Calculated properties

When Al2CaO6Zr (R32) is calculated with HSE06 hybrid DFT, the volume is 9.8 Å³/atom.

When FeInRuTa (F-43m) is calculated with AM05, the volume is 14.8 Å³/atom.

When CrHO3Sr2 (Immm) is calculated with HSE06 hybrid DFT (remark: not the ground state), the volume is 12.7 Å³/atom.

We ran DFT (PBEsol) on IrSn4 (Ccce) (uniaxial [001] strain of +2%) and found that its volume is 22.9 Å³/atom. When unstrained IrSn4 (I41/acd) is measured, the volume is 22.66 Å³/atom (diffraction).

We ran WC on hexagonal beta-CCuNS (uniaxial [1-100] strain of -2.4%) and found that its volume is 16.5 Å³/atom. Experiment gives unstrained CCuNS (Pbca) a volume of 16.53 Å³/atom (diffraction).

When Ge2Si7Sn5 (R3m) (under an applied pressure of 2 GPa) is calculated with GFN1-xTB (tight binding), the volume is 25.2 Å³/atom.

We ran AM05 on As3Ba (C2/m) and found that its volume is 27.6 Å³/atom.

When Cl3Np (P6_3/m) is calculated with r2SCAN meta-GGA, the volume is 25.8 Å³/atom. In the lab, Cl3Np (P63/m) shows a volume of 25.36 Å³/atom (diffraction).